With PET-MAD-S 1.6 (machine-learned potential), we obtain for tetragonal ordered CdS0.25Se0.75 in P-4m2, #115 an average lattice thermal conductivity at room temperature of 7.183 W/m·K, a 300 K lattice thermal conductivity (LTC) transverse to the c axis of 7.345 W/m·K, a κL,c(300 K) of 6.859 W/m·K and a κl,avg (300 K, no isotope scattering) of 7.410 W/m·K. Calculations on monoclinic In3Na3Se4S2 in C2/m, #12 with DFT-r2SCAN yield an average high-frequency dielectric constant of 6.122 and an isotropically averaged refractive index n(λ → ∞) of 2.474. Calculations on trigonal ordered In0.5Ga0.5P in P3m1, #156 (at 1 GPa) with DFT-HSE06 yield a calculated minimum direct band gap of 1.522 eV. Measurements on In0.5Ga0.5P (alloy, F-43m) at ambient pressure find a band gap of 1.9 eV (298 K, direct, random alloy (disordered Ga/In)). Calculations on trigonal Hf2ZrSSe5 in P3m1, #156 (at 1.5 GPa) with rVV10 yield a lowest zone-center optical phonon frequency (negative if imaginary) of 22.43 cm^-1. Calculations on monoclinic RhClI2 in C2/m, #12 with r2SCAN+D3(BJ)-ATM (remark: doubtful) yield a static dielectric constant of 7. With DFT-PBEsol, we obtain for hexagonal ZnAgHf4N2 in P-6m2, #187 an average volume per atom of 15 Å³/atom. With DFT-r2SCAN, we obtain for KCd2BO3BrCl in R3 a lowest zone-center optical phonon frequency (negative if imaginary) of 25.77 cm^-1. With DFT-HSE06, we obtain for scheelite-type VYO4 a calculated band gap Eg of 4.4 eV. In the lab, VYO4 (I41/amd) shows a band gap of 3.8 eV. With PBE0, we obtain for MgHg4Se2Te3 in R3m (on the lattice of CdHg4Se2Te3) a calculated band gap Eg of 0.6 eV. With r2SCAN+D3(BJ), we obtain for Na2HgSe2 in I4/mmm an average volume per atom of 29 Å³/atom. With DFT-HSE06, we obtain for monoclinic PbIn2Br2I2 in C2/m, #12 a calculated minimum direct band gap of 1.980 eV. Calculations on triclinic Bi2Cs2O5 in P1, #1 (-2.25% uniaxial strain along [100]) with GW (G₀W₀@PBEsol) yield a calculated band gap Eg of 2.8 eV. With SevenNet-l3i5 (machine-learned potential), we obtain for TaZr2TiN4 in Pmm2 an average volume per atom of 11 Å³/atom. With r2SCAN+D3(BJ)-ATM, we obtain for 2H-AlCuO2 in P63/mmc, #194 (-3.6% biaxial strain in the (11-20) plane) a static dielectric constant of 9. Experimentally, unstrained AlCuO2 (R-3m) has a static permittivity of 9.3 (single crystal, in the basal plane, infrared reflectance and fringe fit). With r2SCAN+rVV10, we obtain for AgAlO2 in P63/mmc (+2.25% shear strain between [11-20] and [0001]) a calculated minimum direct band gap of 2.994 eV. Calculations on trigonal AlIn2NAs2 in P3m1, #156 (on the lattice of In2AlNSb2) with DFT-r2SCAN yield a lowest zone-center optical phonon frequency (negative if imaginary) of 47.94 cm^-1. With DFT-HSE06, we obtain for NaCl-type InTe (+2.4% biaxial strain in the (111) plane) (remark: doubtful: the k-mesh, or the interpolation on it, may be too coarse) an average volume per atom of 30 Å³/atom. Measurements on unstrained InTe (Fm-3m) find a volume of 29.22 Å³/atom (diffraction). Calculations on trigonal ordered Mg0.5Hg0.5Se0.25Te0.75 in P3m1, #156 with DFT-r2SCAN (remark: without LO-TO splitting) yield a highest-frequency Γ mode without LO–TO splitting of 270 cm^-1. With DFT (LDA), we obtain for orthorhombic In2TlMo3Hf6 in Cmmm, #65 a density of electronic states g(E) within roughly 0.4 eV on either side of the Fermi level of 0.594 states/eV per atom. With HSE06+D3(BJ), we obtain for trigonal ordered SnS0.5Se0.5Te in P3m1, #156 (-2% biaxial strain in the (0001) plane) a calculated band gap Eg of 0.0 eV. With rev-vdW-DF2, we obtain for BaCdPH in P63mc an average volume per atom of 24 Å³/atom. Calculations on rhombohedral C3GeSi10 in R3m, #160 with MACE-MPA-0 (machine-learned potential) yield a formation energy from the elements of 0.3 eV per atom. Calculations on rhombohedral GaV3O6 in R3, #146 with DFT-PBEsol yield a formation energy from the elements of -2.2 eV per atom. With DFT-HSE06, we obtain for La2Ag2O5 in C2/m (-3% biaxial strain in the (100) plane) a density of electronic states g(E) within roughly 0.2 eV on either side of the Fermi level of 0.202 states/eV per atom and a mean in-plane stress (negative in compression) of -7.066 GPa. With DFT-HSE06, we obtain for orthorhombic TiZn2O4 in Imma, #74 an average volume per atom of 11 Å³/atom. Experiment gives TiZn2O4 (P4322) a volume of 10.81 Å³/atom (diffraction). With DFT (LDA), we obtain for trigonal ordered TiS0.5Se0.5Te in P3m1, #156 an average volume per atom of 22 Å³/atom. With LDA+U, we obtain for tetragonal ordered Mg0.5Zn0.25Cd0.25S in I-4, #82 a calculated band gap Eg of 2.4 eV. With HLE17, we obtain for monoclinic SnHfO4 in C2/c, #15 (+0.75% biaxial strain in the (100) plane) a calculated band gap Eg of 3.6 eV. With GLLB-SC, we obtain for Pb5CdS6 in P-3m1 a mh* (harmonic average over directions) of 0.258 m₀. Calculations on CaIrNiSi2 in I-4m2 with DFT-HSE06 yield a density of electronic states g(E) within roughly 0.2 eV on either side of the Fermi level of 0.372 states/eV per atom, a GH of 78.69 GPa, a Hill-averaged Young's modulus of 196.8 GPa, a C11 of 211.6 GPa, a C12 of 69.43 GPa and a C13 of 104.1 GPa. With DFT-r2SCAN, we obtain for In4As3Sb in R3m (-1.5% biaxial strain in the (0001) plane) an average volume per atom of 30 Å³/atom. With optB88-vdW, we obtain for L10 FePt in P4/mmm a calculated band gap Eg of 0.0 eV.